DFT results

PBEsol run on Br1 In2 P1 (space group Pmn21) finished: electron band mass = 0.36 m_e
PBE run on TaSi2 (tantalum disilicide) (space group I4/mmm), (101) face, 9.1-Å-thick slab finished: mean distance to the closest neighbouring atom = 2.605 angstrom, slab thickness between the outermost nuclei = 7.713 angstrom, min. internuclear distance = 2.519 angstrom
optB88-vdW run on FeNi4 intermetallic (space group C2/m) (remark: doubtful: it includes the strain energy of another functional's geometry) finished: enthalpy of formation = -0.03 eV per atom
optB88-vdW run on ScCd3 intermetallic (space group P63/mmc), (0001) face, 9.8-Å-thick slab (remark: doubtful: it includes the strain energy of another functional's geometry) finished: surface energy γ = 1.08 J/m^2
PET-OMAD-S (machine-learned potential) run on LiBi intermetallic (space group P4/mmm), (110) face, 7.1-Å-thick slab finished: surface energy γ = 0.47 J/m^2
r²SCAN run on Mg2 S3 Se1 Zn2 (space group P3m1), (11-20) face, 9.9-Å-thick slab finished: CBM depth below vacuum = 3.07 eV
HSE06@PBE run on YNbO4 (yttrium niobate) (space group P2/c) finished: theoretical direct band gap = 5.808 eV; vs measured: YNbO4 (monoclinic fergusonite, C2/c): band gap = 4.55 eV (powder, UV-vis diffuse reflectance)
PBEsol run on HfTiO4 (hafnium titanate) (space group P21212), (010) face, 5.1-Å-thick slab finished: theoretical energy band gap = 2.99 eV; vs measured: HfTiO4 (orthorhombic, Pbcn): optical gap = 3.42 eV (nanostructure, nanocrystalline sputtered film, allowed indirect transition, optical transmission)
PET-OMat-S (machine-learned potential) run on Al2 B2 N1 P3 (space group Imm2) (remark: doubtful: it includes the strain energy of another functional's geometry) finished: enthalpy of mixing ΔH_mix from the Imm2 end members AlBN2 and AlBP2 = 18.10 meV atom⁻¹
LDA run on Cd1 Pb4 S1 Te4 (space group R3m) finished: theoretical energy band gap = 0.53 eV
PBE run on Mo1 S2 Se2 Sn1 (space group Pm), 2D form, 1 monolayer finished: DOS near EF (about ±0.2 eV) = 0.363 states/eV per atom
PBEsol+D3 run on BaSrCl4 (barium strontium chloride) (space group P4/mmm), (101) face, 8.2-Å-thick slab finished: theoretical direct band gap = 5.649 eV
PET-MAD-S 1.6 (machine-learned potential) run on ScInAlGaN4 (space group Imma) finished: enthalpy of formation = -0.88 eV per atom
PET-OMat-S (machine-learned potential) run on HfZrWN3 (hafnium zirconium tungsten nitride) (space group Imm2), (010) face, 6.7-Å-thick slab finished: surface energy γ = 1.01 J/m^2
PET-OMat-S (machine-learned potential) run on TiAl3 (titanium trialuminide) (space group Cmmm), Al_Ti⁰, titanium-rich, 36 atoms/cell finished: E_form = 1.43 eV
PBE run on Pb2Si (lead silicide) (space group Imm2), (010) face, 6.9-Å-thick slab finished: theoretical energy band gap = 0.00 eV